Compound  Symmetry  Method  Band gap E_g including spin-orbit coupling (r2SCAN) [eV]  experimental value
C4H6BF4LiO2  P212121  r²SCAN with spin–orbit coupling  6.12  -
GaLaGe2O7  P21/c  r²SCAN with spin–orbit coupling  3.77  -
CeBaTl2F8  Pmmm  r²SCAN with spin–orbit coupling  1.03  -
Mg2SbO2(AsO4)  Cmcm  r²SCAN with spin–orbit coupling  3.61  -
La2CuSbS5  Cmc21  r²SCAN with spin–orbit coupling  0.73  La2CuSbS5 (Ima2): band gap = 2.06 eV
AlPbKCl6  P312  r²SCAN with spin–orbit coupling  3.86  -
Al(HPO4)(H2PO4)·4H2O  P21  r²SCAN with spin–orbit coupling  6.43  -
BiCaLi  Pnma  r²SCAN with spin–orbit coupling  0.37  -
Cu3K7O8  P-1  r²SCAN with spin–orbit coupling  1.36  -
NbLaSr2O6  C2/m  r²SCAN with spin–orbit coupling  3.65  -
PdCa4N2  Cmcm  r²SCAN with spin–orbit coupling  0.73  -
TaAsO4  Pc  r²SCAN with spin–orbit coupling  3.02  -